[r²SCAN] Ti5Si [Cmmm], Mo substituting for Ti (site 1 of 3), 1 in 30: unit-cell edge length a = 3.981 Å, b-axis lattice constant = 12.07 Å, length of lattice vector c = 4.000 Å, avg. dopant–NN distance (12 neighbors) = 2.784 Å, change in cell volume per atom = -0.583 %
[r²SCAN] RuB2 [Pmmn], Sb_Ru center, 25% Sb: unit-cell edge length a = 2.922 Å, b-axis lattice constant = 4.779 Å, length of lattice vector c = 4.133 Å, avg. dopant–NN distance (8 neighbors) = 2.357 Å, change in cell volume per atom = 7.109 %
[r²SCAN] Zn3SSe2 [P31m], Cu substituting for Zn (next to 4 Se), 1 in 18: unit-cell edge length a = 6.785 Å, length of lattice vector c = 6.481 Å, avg. dopant–NN distance (4 neighbors) = 2.393 Å, change in cell volume per atom = -0.653 %
[PBEsol] Zn3Fe4, thin (001)-oriented layer, about 10 Å thick ({100} on the underlying cubic axes): unit-cell edge length a = 2.892 Å, average nearest-neighbour interatomic distance = 2.430 Å, geometric thickness (center to center of the outermost atoms) = 8.206 Å
[PBEsol] Mn3Sn, (10-10) film, about 9 Å thick (remark: doubtful): unit-cell edge length a = 4.247 Å, b-axis lattice constant = 5.366 Å, average nearest-neighbour interatomic distance = 2.422 Å, geometric thickness (center to center of the outermost atoms) = 8.103 Å
[PBEsol] Al2NiPd6, thin (001)-oriented layer, about 12 Å thick ({110} on the underlying tetragonal axes): unit-cell edge length a = 3.983 Å, b-axis lattice constant = 10.33 Å, average nearest-neighbour interatomic distance = 2.524 Å, geometric thickness (center to center of the outermost atoms) = 10.01 Å
[r²SCAN] NiCaGe [P4/nmm]: unit-cell edge length a = 4.165 Å, length of lattice vector c = 6.600 Å [experimental value: a = 4.193, c = 6.626 Å (X-ray diffraction)]
[r²SCAN] Hf3Te [P1]: unit-cell edge length a = 5.596 Å, b-axis lattice constant = 8.410 Å, length of lattice vector c = 8.410 Å
[r2SCAN+D3(BJ)] Mo3TaS7Se [P3m1], P_Se center, 1 in 4: unit-cell edge length a = 3.226 Å, length of lattice vector c = 24.59 Å, avg. dopant–NN distance (3 neighbors) = 2.404 Å, change in cell volume per atom = -0.597 %
[r2SCAN+rVV10] AlInTe3 [R3m], Pb_Al center, 1 in 7: unit-cell edge length a = 4.200 Å, length of lattice vector c = 29.92 Å, avg. dopant–NN distance (6 neighbors) = 3.155 Å, change in cell volume per atom = 4.866 %
[r²SCAN] hexagonal Ni3N: unit-cell edge length a = 4.573 Å, length of lattice vector c = 4.240 Å, calculated density = 8.221 g/cm^3, average nearest-neighbour interatomic distance = 1.865 Å, closest atom–atom distance = 1.865 Å [experimental value: a = 4.616, c = 4.298 Å (hexagonal); Ni3N (hexagonal, P6322): density = 7.66 g/cm³]
[r²SCAN] Al3Cu2Pt3 [P4mm]: unit-cell edge length a = 3.942 Å, length of lattice vector c = 7.351 Å
[PBEsol] CoVAs [Pnma]: unit-cell edge length a = 5.910 Å, b-axis lattice constant = 3.666 Å, length of lattice vector c = 6.837 Å
[r²SCAN] Al2PdLaGe [C2]: unit-cell edge length a = 5.973 Å, b-axis lattice constant = 11.03 Å, length of lattice vector c = 4.113 Å, calculated density = 6.284 g/cm^3, average nearest-neighbour interatomic distance = 2.672 Å, mean bond length at the Al site for 4-fold coordination = 2.562 Å
[r²SCAN] stannite-type SnZnCu2Se4, Y_Sn center, 1 in 4: unit-cell edge length a = 5.713 Å, length of lattice vector c = 11.44 Å, avg. dopant–NN distance (4 neighbors) = 2.706 Å, change in cell volume per atom = 1.006 %
[r²SCAN] Pb4S2SeTe [P4mm]: unit-cell edge length a = 4.372 Å, length of lattice vector c = 12.51 Å
[r²SCAN] Sc2C [P-3m1], Na substituting for Sc, 1 in 18: unit-cell edge length a = 3.334 Å, length of lattice vector c = 5.698 Å, avg. dopant–NN distance (3 neighbors) = 2.571 Å, change in cell volume per atom = 1.310 %
[HSE06] In5GaAl3As9 [P1], close pair: unit-cell edge length a = 9.350 Å, b-axis lattice constant = 11.06 Å, length of lattice vector c = 11.07 Å, shortest Ga–Ga distance = 4.073 Å
[r²SCAN] Lu3Pd4 [R-3]: unit-cell edge length a = 12.87 Å, length of lattice vector c = 5.654 Å
[r²SCAN] NbAsSe5, isolated sheet: unit-cell edge length a = 3.602 Å, b-axis lattice constant = 11.01 Å, geometric thickness (center to center of the outermost atoms) = 7.554 Å
[PBEsol] TiCo2Ga [Fm-3m], Zr substituting for Ti, 1 in 8: unit-cell edge length a = 5.783 Å, avg. dopant–NN distance (8 neighbors) = 2.562 Å, change in cell volume per atom = 1.582 %
[r²SCAN] Fe3CrNb2 [P6_3/mmc] (remark: doubtful): unit-cell edge length a = 4.888 Å, length of lattice vector c = 7.983 Å
[r²SCAN] Sc2MnTeO8 [Cmmm]: unit-cell edge length a = 6.494 Å, b-axis lattice constant = 6.799 Å, length of lattice vector c = 6.102 Å
[r2SCAN+D3(BJ)] ZrVSe4 [P2/m]: unit-cell edge length a = 6.055 Å, b-axis lattice constant = 3.604 Å, length of lattice vector c = 6.252 Å, β angle of the conventional unit cell = 90.15 °